Formula & Space group & expt. & Theory & V/N [A^3/atom] \\
\hline
Tc$_3$CsTe$_3$ & P6$_3$/m, #176 & - & GGA-PBEsol & 28 \\
NiPbO$_3$ & Pnma, #62 & - & r2SCAN+rVV10 & 11 \\
TiCr$_2$Se$_4$ & C2/m, #12 & - & r²SCAN & 20 \\
W$_2$NaO$_6$ & P4/m, #83 & - & r2SCAN+U & 13 \\
CeYAl2O6 & Pmc21 & - & GGA-PBE & 11 \\
Pd$_3$S$_4$Cl$_2$ & C2/m, #12 & - & rev-vdW-DF2 & 20 \\
Th$_2$N$_2$Se & P$\bar{3}$m1, #164 & - & GGA-PBE & 20 \\
Ti$_2$Hf$_2$SbAs & I4mm, #107 & - & r²SCAN & 19 \\
RbOH·3H2O & Cm & - & r²SCAN & 10 \\
Fe$_2$CuF$_6$ & P$\bar{1}$, #2 & - & r2SCAN+U & 12 \\
P & Pm-3m & P (Cmce): volume = 19.03 Å³/atom (293 K, diffraction) & GGA-PBE & 15 \\
KTbTe4 & P4/nbm & - & r²SCAN & 34 \\
NaIO$_2$F$_2$ & Cmcm, #63 & volume = 15.43 Å³/atom (293 K, diffraction) & r²SCAN & 16 \\
TiLi$_2$K$_2$S$_4$ & Ccce, #68 & - & HSEsol & 23 \\
Ti$_3$As$_2$Te$_2$ & R$\bar{3}$m, #166 & - & r2SCAN+rVV10 & 21 \\
shandite SnInCo$_3$S$_2$ & - & - & GGA-PBE & 16 \\
ScLiSe$_2$ & R$\bar{3}$m, #166 & - & GGA-PBE & 21 \\
Co$_5$Fe$_3$C & R3m, #160 & - & r²SCAN & 11 \\
ScYLi$_2$O$_4$ & P4$_1$22, #91 & - & r²SCAN & 11 \\
Co$_3$Ni$_3$O$_8$ & Pmm2, #25 & - & r2SCAN+U & 10 \\
HfEuO$_3$ & I4/mcm, #140 & - & r²SCAN & 14 \\
RuMn$_2$O$_6$ & P4$_2$/mnm, #136 & - & r²SCAN & 10 \\
Al$_3$Ru$_4$Ce & Im$\bar{3}$m, #229 & - & r²SCAN & 15 \\
NiK$_2$O$_3$ & C2/m, #12 & - & r²SCAN & 19 \\
Mn3Co6Sn2As & Cmcm & - & r²SCAN & 13 \\
AcCsTe$_2$ & R$\bar{3}$m, #166 & - & GGA-PBE & 47 \\
Cr$_2$MnSe$_4$ & Fd$\bar{3}$m, #227 & - & r²SCAN & 22 \\
InAgS$_2$ & R$\bar{3}$m, #166 & volume = 19.76 Å³/atom (diffraction) & r²SCAN & 20 \\
K3TiCl2F4 & I-4m2 & - & r2SCAN+U & 22 \\
alpha-MoB$_2$ & P6/mmm, #191 & volume = 8.36 Å³/atom (diffraction) & r²SCAN & 9 \\
Au$_2$Nb$_3$ & I4/mmm, #139 & volume = 17.34 Å³/atom (diffraction) & GGA-PBE & 18 \\
CoLiSbO$_4$ & Imma, #74 & - & r2SCAN+U & 11 \\